GGA-PBEsol gives In2Ga2N3As in Pmm2 (+1% (100) biaxial strain) a volume of 16.0 Å³/atom.

GGA-PBE gives Ga2O3 in C2/c a volume of 13.5 Å³/atom. In the lab, Ga2O3 (C2/m) shows a volume of 10.44 Å³/atom (273 K, diffraction).

LDA gives ZrTaTe4 in P-3m1 a volume of 25.9 Å³/atom.

SevenNet-l3i5 (machine-learned potential) gives rutile VO2 in P42/mnm (remark: doubtful: it relaxed to a cell whose proportions differ from the given one's by over 8%) a volume of 10.3 Å³/atom. Experimentally, VO2 (P42/mnm) has a volume of 9.77 Å³/atom (diffraction).

GGA-PBE gives TiWRu2 in P4/mmm a volume of 14.9 Å³/atom.

r²SCAN gives ordered Cd0.25Zn0.75O in P-4m2 a volume of 12.9 Å³/atom.

GGA-PBE predicts that ordered Hf0.2Zr0.8N in I4/m (+3.6% (100) biaxial strain) has a volume of 12.7 Å³/atom.

r²SCAN predicts that B2 HfCo in Pm-3m has a volume of 15.8 Å³/atom. As measured, it has a volume of 15.84 Å³/atom (diffraction).

GGA-PBEsol gives Ta3Nb2VN6 in P-6 a volume of 11.0 Å³/atom.

rigid-ion Morse (force field) gives Ba2TiSnO6 in P4/mmm (pressurized to 5 GPa) a volume of 13.0 Å³/atom.

r²SCAN gives GeTiO4 in P312 a volume of 21.1 Å³/atom.

PBE+D3(BJ) gives LiMg2Zn in Fm-3m a volume of 17.0 Å³/atom.

PET-OMAD-S (machine-learned potential) predicts that ordered Ta0.5Nb0.5P in Imm2 has a volume of 15.5 Å³/atom.

Stillinger-Weber (force field) predicts that CdZn5S6 in R3m (ε_[0001] = +1%, uniaxial) has a volume of 20.6 Å³/atom.

rev-vdW-DF2 gives ordered WSe0.75Te1.25 in P3m1 a volume of 23.5 Å³/atom.

GGA-PBE gives ScTaO4 in Cmc2_1 (pressurized to 12 GPa) a volume of 11.7 Å³/atom.

GGA-PBE predicts that KCr3O8 in C2/m (ferromagnetic) has a volume of 15.7 Å³/atom. Measurements on KCr3O8 (C2/m) find a volume of 14.85 Å³/atom (diffraction).

MACE-MPA-0+D3(BJ) (machine-learned potential) predicts that BaLaGaO4 in I4mm has a volume of 14.2 Å³/atom. In experiments on BaLaGaO4 (P212121), the volume is 15.42 Å³/atom (diffraction).

SevenNet-l3i5 (machine-learned potential) predicts that InGa3N2As2 in Pm (pressurized to 8 GPa) has a volume of 16.8 Å³/atom.

GGA-PBE predicts that PbBaZr2O6 in P4/mmm (ε_[100] = -1%, uniaxial) has a volume of 14.9 Å³/atom.

GGA-PBE gives CaVPd in Pbcm a volume of 21.1 Å³/atom.

GGA-PBEsol gives monoclinic HfO2 in P2_1/c (+1.5% (001) biaxial strain) a volume of 11.5 Å³/atom. Experiment gives unstrained HfO2 (P21/c) a volume of 11.53 Å³/atom (diffraction).

GGA-PBE gives KBiTe2 in R-3m (-0.8% (0001) biaxial strain) a volume of 37.7 Å³/atom.

SevenNet-0+D3(BJ) (machine-learned potential) gives ordered Sb2S1.5Te1.5 in C2/m (ε_[001] = -2.4%, uniaxial) a volume of 28.0 Å³/atom.